Simulation summary

| compound | symmetry | system | theory | calculated energy band gap [eV] | measured |
|---|---|---|---|---|---|
| Sb2S3 | R-3m | - | r2SCAN+rVV10 | 0.5 | Sb2S3 (Pnma): band gap = 1.68 eV |
| Rh5PtB6 | R32 | +1% biaxial strain in the (0001) plane | PBE | 0.0 | - |
| Sn2LaBaO6 | R32 | - | r2SCAN+D3(BJ) | 0.0 | - |
| Ni2Ir3RuSi3 | P3m1 | -2% axial strain in the [0001] direction | PBEsol | 0.0 | - |
| CdMg4S5 | R3m | - | PBE0 | 4.1 | - |
| tetragonal perovskite TiPbO3 | - | (001) biaxial strain, ε_∥ = +1%, ε_⊥ = 0 | PBE0 | 4.0 | - |
| TiSiO4 | Cmmm | (010) biaxial strain, ε_∥ = -2.25%, ε_⊥ = 0 | HSE03 | 2.4 | - |
| WTe2 | - | isolated sheet | rev-vdW-DF2 | 0.0 | - |
| 2H-SiC | P6_3mc | -1% axial strain in the [1-100] direction | HSE06@PBE | 3.1 | unstrained SiC (2H, P63mc): band gap = 3.2 eV |
| MoSTe | P6_3mc | - | HSE06@PBE | 0.7 | - |
| BiPb2ScS6 | Fm-3m | - | PBE | 0.0 | - |
| ordered Ge0.8Si0.2 | Imma | (010) plane strained biaxially by -3% | PBEsol | 0.0 | unstrained Ge0.8Si0.2 (diamond, random alloy, Fd-3m): band gap = 0.85 eV (300 K) |